Computed values

Experimentally, bulk CdZnSe2 (alloy, F-43m) has a band gap of 2.1 eV (experimental value quoted from Adachi's 2009 compilation). the (11-20) CdZnSe2 surface (space group No. 156) (12.4 Å slab) was studied in HSE06@PBE, where its theoretical smallest direct gap equals 2.267 eV.
Within LDA, YScAlN3 (space group No. 156) is found to have a lattice constant a of 3.155 Å, a lattice constant c of 7.644 Å, a density of 5.113 g/cm³, a mean distance to the nearest neighbour of 2.192 Å and a shortest distance between two atoms of 2.124 Å.
Within MACE-MPA-0 (machine-learned potential), the (110) CdTe surface (14.0 Å slab) is found to have a surface energy of 0.17 J/m².
Within PBE, Ni-site Li (site 3 of 3) in Ni3TeO6 (space group No. 146) (1 in every 12 substituted) is found to have a lattice constant a of 5.128 Å, a lattice constant c of 13.94 Å, a mean distance from the doped site to its 6 nearest neighbours of 2.169 Å and a change in volume per atom of -0.698 %.
A sheet of NbSTe (space group R3m) (1 layer) was studied in vdW-DF-C09 (remark: doubtful), where its work function equals 5.09 eV.
Within r2SCAN, the (010) InGa2As3 surface (space group No. 44) (18.7 Å slab) is found to have an ionization potential of 5.13 eV.
CaCo2S4 (space group No. 227) was studied in SCAN, where its mean electron effective mass equals 0.61 electron masses.
the (11-20) MgS2 surface (space group No. 166) (4.0 Å slab) was studied in PBE, where its theoretical smallest direct gap equals 1.881 eV.